{"compound": "NaSb", "space_group": "P63/mmc", "method": "MS2", "remark": "doubtful: it includes the strain energy of another functional's geometry", "formation enthalpy [eV per atom]": 0.41, "lab value": "NaSb (P21/c): formation enthalpy = -66.2 kJ/mol (at 298 K)"}
{"compound": "Ti3MoSi4", "space_group": "Pm", "method": "r²SCAN", "remark": "doubtful: it includes the strain energy of another functional's geometry", "formation enthalpy [eV per atom]": -0.66}
{"compound": "GeSb2S4", "space_group": "I-4m2", "method": "GGA-PBEsol", "formation enthalpy [eV per atom]": -0.20}
{"compound": "Hf5Nb3C8", "space_group": "P4/mmm", "system": "50% unlike-species pairs, P4/mmm ordering", "method": "SevenNet-l3i5 (machine-learned potential)", "formation enthalpy [eV per atom]": -0.84}
{"compound": "Sn2GeSi", "space_group": "P3m1", "method": "PET-MAD-S 1.6 (machine-learned potential)", "formation enthalpy [eV per atom]": 0.10}
{"compound": "Pd5PbSi", "space_group": "R3m", "method": "GGA-PBE", "formation enthalpy [eV per atom]": -0.30}
{"compound": "ordered Sn0.25Si0.75O2", "space_group": "P3m1", "method": "LDA", "formation enthalpy [eV per atom]": -2.65}
{"compound": "ordered SnS0.5Se0.25Te0.25", "space_group": "Pm", "method": "r2SCAN+rVV10", "formation enthalpy [eV per atom]": -0.44}
{"compound": "KAsO2", "space_group": "R-3m", "method": "GGA-PBE", "formation enthalpy [eV per atom]": -1.05}
{"compound": "ordered Hg0.5Zn0.5S", "space_group": "P-3m1", "method": "r2SCAN+D3(BJ)", "remark": "doubtful: it includes the strain energy of another functional's geometry", "formation enthalpy [eV per atom]": -0.45}
{"compound": "Ba3HfSn2O9", "space_group": "Cmmm", "method": "LAK", "remark": "doubtful: it includes the strain energy of another functional's geometry", "formation enthalpy [eV per atom]": -2.97}
{"compound": "InGaAl3As5", "space_group": "Imm2", "method": "GGA-PBEsol", "formation enthalpy [eV per atom]": -0.35}